When a neutral Rh-on-Ni antisite in NiRh$_{3}$ (#47) (cell size N$_{atoms}$ = 32) is calculated with DFT (PBEsol), the electronic density of states near the Fermi level (within about 0.4 eV) is 1.517 states/eV per atom.
When a neutral vacancy on the Sr sublattice in tetragonal NbO$_{3}$Sr (cell size N$_{atoms}$ = 40) is calculated with r2SCAN meta-GGA, the electronic density of states near the Fermi level (within about 0.4 eV) is 0.240 states/eV per atom.
We ran rVV10 on Nb$_{2}$PtTe$_{6}$ (#12) and found that its electronic density of states near the Fermi level (within about 0.4 eV) is 0.344 states/eV per atom, its VRH shear modulus G is 14.73 GPa, its Hill-averaged Young's modulus is 38.61 GPa and its ν$_{H}$ is 0.311.
When CoFeTi$_{3}$Zn (#139) is calculated with DFT (PBEsol), the electronic density of states near the Fermi level (within about 0.4 eV) is 0.838 states/eV per atom, the spin polarisation of the electronic states near the Fermi level is 16.53 % and the highest spin magnetic moment among all atomic sites is 0.701 Bohr magnetons.
When Ca$_{2}$SiTe$_{4}$ (#65) is calculated with PBEsol+D3(BJ), the electronic density of states near the Fermi level (within about 0.4 eV) is 0.313 states/eV per atom.
We ran DFT-LDA on TiRh3 (Pm-3m) and found that its electronic density of states near the Fermi level (within about 0.4 eV) is 0.914 states/eV per atom.
When a N-on-C substitution in Al$_{2}$CV$_{3}$ (#213) (sublattice concentration 1/4) is calculated with r2SCAN+D3(BJ)-ATM, the electronic density of states near the Fermi level (within about 0.4 eV) is 0.492 states/eV per atom.
When an Al-on-Sb substitution (site 1 of 2) in BiCa$_{8}$Sb$_{5}$ (#82) (sublattice concentration 1/10) is calculated with SCAN, the electronic density of states near the Fermi level (within about 0.4 eV) is 0.330 states/eV per atom.
When a neutral C interstitial in CaPt6B2 (P-31m) (27-atom cell) is calculated with r2SCAN meta-GGA, the electronic density of states near the Fermi level (within about 0.4 eV) is 0.250 states/eV per atom.
When L12 Fe$_{3}$Ge is calculated with HSEsol, the electronic density of states near the Fermi level (within about 0.4 eV) is 0.318 states/eV per atom, the spin polarisation of the electronic states near the Fermi level is -18.18 % and the highest spin magnetic moment among all atomic sites is 2.938 Bohr magnetons. Experimentally, it has an ordered moment of 2.2 μB (for Fe, magnetization and Mossbauer spectroscopy).
We ran r2SCAN+rVV10 on an Au-on-Rh substitution in RhScTi (#129) (sublattice concentration 1/8) and found that its electronic density of states near the Fermi level (within about 0.4 eV) is 0.866 states/eV per atom.
When a neutral vacancy on the In sublattice in Ag$_{5}$AuIn$_{2}$ (#55) (cell size N$_{atoms}$ = 32) is calculated with r2SCAN+D3(BJ)-ATM, the electronic density of states near the Fermi level (within about 0.4 eV) is 0.276 states/eV per atom.